Computed values

According to PBE+U, Al2Eu2Ga6Os (P4/mmm) has a lattice constant a of 4.421 Å and a lattice constant c of 11.35 Å. At the r2SCAN meta-GGA level, HfNbO8Ta2 (Imm2) (-2% strain applied along the [010] axis) shows a lattice constant a of 6.793 Å, a lattice constant b of 6.800 Å, a lattice constant c of 6.158 Å, a density of 8.888 g/cm³, a mean distance to the nearest neighbour of 2.001 Å and a shortest distance from Ta to its first shell of neighbours of 1.932 Å. According to DFT (PBE), Lu3Cr13B2 (P6/mmm) has a lattice constant a of 5.083 Å and a lattice constant c of 10.92 Å. At the r2SCAN meta-GGA level, Co8Nb2TaTi (R3m) ((0001) in-plane biaxial strain of +1.5%) shows a lattice constant a of 4.770 Å, a lattice constant c of 22.80 Å, a density of 9.824 g/cm³, a mean distance to the nearest neighbour of 2.463 Å, a shortest distance from Nb to its first shell of neighbours of 2.673 Å and a longest distance from Nb to its first shell of neighbours of 2.965 Å. According to PBE+D3(BJ), TaMo3S5Se3 (Pm) (-0.75% uniaxial strain along [001]) has a lattice constant a of 5.608 Å, a lattice constant b of 3.238 Å, a lattice constant c of 12.15 Å, a density of 6.518 g/cm³, a mean distance to the nearest neighbour of 2.440 Å and a shortest distance from S to its first shell of neighbours of 2.405 Å. According to DFT (PBEsol), As5In6Sb (P3m1) ((11-20) in-plane biaxial strain of -1.5%) has a lattice constant a of 4.322 Å, a lattice constant c of 21.05 Å, a density of 5.704 g/cm³, a mean distance to the nearest neighbour of 2.627 Å, a shortest distance from Sb to its first shell of neighbours of 2.737 Å and a longest distance from Sb to its first shell of neighbours of 2.791 Å. At the DFT (PBEsol) level, CoHfNi2Si4 (Pm) (-1% strain applied along the [100] axis) shows a lattice constant a of 5.199 Å, a lattice constant b of 3.666 Å, a lattice constant c of 5.501 Å, a density of 7.564 g/cm³, a mean distance to the nearest neighbour of 2.318 Å and a shortest distance from Co to its first shell of neighbours of 2.194 Å. At the PBE+D3(BJ) level, AlAuI4 (R-3m) (pressure: 1 GPa) shows a lattice constant a of 4.056 Å, a lattice constant c of 37.83 Å, a density of 6.761 g/cm³, a mean distance to the nearest neighbour of 2.885 Å, a shortest distance from Al to its first shell of neighbours of 2.868 Å and a longest distance from Al to its first shell of neighbours of 2.868 Å. At the DFT (PBEsol) level, CN3Nb4 (Pmmm) shows a lattice constant a of 3.103 Å, a lattice constant b of 4.388 Å, a lattice constant c of 6.245 Å, a density of 8.314 g/cm³ and a mean distance to the nearest neighbour of 2.186 Å. At the DFT (PBE) level, AlBGaN3 (P3m1) shows a lattice constant a of 2.993 Å, a lattice constant c of 14.66 Å, a density of 4.366 g/cm³ and a mean distance to the nearest neighbour of 1.745 Å. According to r2SCAN meta-GGA, GeMg2O6Si (Cc) (+2.4% strain applied along the [010] axis) has a lattice constant a of 10.19 Å, a lattice constant b of 9.035 Å, a lattice constant c of 5.357 Å, a density of 3.572 g/cm³, a mean distance to the nearest neighbour of 1.743 Å and a shortest distance from Si to its first shell of neighbours of 1.611 Å. At the r2SCAN meta-GGA level, Cu2In3 (C2/m) (pressure: 2.5 GPa) shows a lattice constant a of 5.580 Å, a lattice constant b of 3.184 Å, a lattice constant c of 10.70 Å, a density of 8.356 g/cm³, a mean distance to the nearest neighbour of 2.705 Å and a shortest distance from In to its first shell of neighbours of 2.702 Å. At the DFT (PBEsol) level, Al2Ga2PSb3 (Pm) shows a lattice constant a of 6.935 Å, a lattice constant b of 4.210 Å, a lattice constant c of 7.298 Å, a density of 4.595 g/cm³, a mean distance to the nearest neighbour of 2.519 Å and a β of the conventional cell of 90.07 °. At the DFT (PBEsol) level, ZrO2 (P42/nmc) (-1% biaxial strain in the (110) plane) shows a lattice constant a of 3.576 Å, a lattice constant c of 5.124 Å, a density of 6.244 g/cm³, a mean distance to the nearest neighbour of 2.078 Å, a shortest distance from Zr to its first shell of neighbours of 2.078 Å and a longest distance from Zr to its first shell of neighbours of 2.078 Å. Experiment gives unstrained ZrO2 (P42/nmc) a = 3.599, c = 5.159 Å (powder X-ray diffraction). Experiment gives unstrained ZrO2 (tetragonal, P42/nmc) a density of 6.1 g/cm³ (high-temperature form). At the r2SCAN meta-GGA level, GeHfO8Zr2 (Amm2) shows a lattice constant a of 3.580 Å, a lattice constant b of 6.886 Å, a lattice constant c of 10.68 Å, a density of 7.083 g/cm³ and a mean distance to the nearest neighbour of 1.957 Å. According to DFT-LDA, NbSe8Ti3 (P-4m2) (pressure: 1 GPa) has a lattice constant a of 4.366 Å, a lattice constant c of 12.60 Å, a density of 6.006 g/cm³, a mean distance to the nearest neighbour of 2.530 Å and a mean distance from the Nb site to its 4 nearest neighbours of 2.545 Å.